vanadium diselenide (P3̄m1), 2D form, 1 layer; vdW-DF-cx (remark: not the ground state); work function: 5.1 eV [measured: VSe2 (P-3m1): work function 5 eV (film, 1 layer, 300 K, synchrotron photoemission)]
tellurium(0 0 1) slab (Pm3̄m), 9.6 Å film; DFT-LDA; work function: 4.7 eV [measured: Te (phase not stated): work function 4.95 eV (listed as electronic, not thermal, work function)]
Ni2H (R-3m), (11-20) surface, 3.8 Å film; GGA-PBE; work function: 4.3 eV
titanium monosilicide(1 0 0) slab (Cmmm), 9.1 Å film; GGA-PBEsol; work function: 4.0 eV